First-principles data

According to DFT (r2SCAN), the zirconium oxide ZrO₂ [No. 87] has a density of 4.20 g/cm³, an energy above competing phases of 153 meV/atom and a cohesive energy of 7.38 eV/atom. When ZrO2 (baddeleyite, P21/c) is measured, the density is 5.89 g/cm³ (specific gravity). When ZrO2 (phase not stated) is measured, the cohesive energy is 7.573 eV per atom (heats of formation).
At the r2SCAN+U level, Ca₂YCuOs₄O₁₄ [No. 5] shows an energy of formation of -1.95 eV per atom.
At the DFT (r2SCAN) level, TiMo₄Ga₂ intermetallic [No. 25] shows a volume of 15.2 Å³ per atom.
At the AFQMC on cohesion (against r2SCAN) level, Be₂O(CN₂) [No. 115] shows a correction by AFQMC to the cohesive energy of -0.11 eV per atom.
At the DFT (r2SCAN) level, B1 YS shows a volume of 21.1 Å³ per atom. Experimentally, YS (Fm-3m) has a volume of 20.65 Å³/atom (diffraction).
According to r2SCAN+rVV10, NiSO₃·5H₂O [No. 1] has an energy of formation of -1.11 eV per atom.
According to r2SCAN+rVV10, CaLaThB3N6 [P-1] has a density of 6.00 g/cm³, an energy above competing phases of 28 meV/atom and a cohesive energy of 6.62 eV/atom.
According to a learned potential, on a structure that the potential relaxed and DFT didn't, the magnesium beryllium carbide MgBeC [No. 129] has a volume by a learned potential, on a structure that it relaxed and DFT didn't of 8.99 Å³ per atom, a formation energy by a learned potential, on a structure that it relaxed and DFT didn't of -0.016 eV per atom and an energy above rivals by a learned potential, on a structure that it relaxed and DFT didn't of 159 meV per atom.